DFT results

| compound | symmetry | case | observed | theory | atomic volume [Å3/atom] |
|---|---|---|---|---|---|
| TaLa3Se7 | Cmcm, orthorhombic | - | - | r2SCAN | 27.6 |
| borazine (BNH2) | - | 0.5 GPa | BNH2 (P43212) at ambient pressure: volume 10.14 Å³/atom (diffraction) | r2SCAN+D3(BJ) | 8.7 |
| BaRh2Sb2 | I4/mmm | - | - | r2SCAN | 25.0 |
| Cr2ZrSiC4 | P3m1, trigonal | - | - | MACE-MPA-0 (machine-learned potential) | 11.4 |
| In3Ta5 | Cmmm, orthorhombic | - | - | HSE06 | 19.0 |
| Cd3SbBr3 | Pm | - | - | PBEsol | 36.4 |
| Au3Zr | Pmmn, orthorhombic | - | - | PBEsol | 17.8 |
| C3Si | Pmma, orthorhombic | (001) plane strained biaxially by +4.5% | - | r2SCAN-L | 8.6 |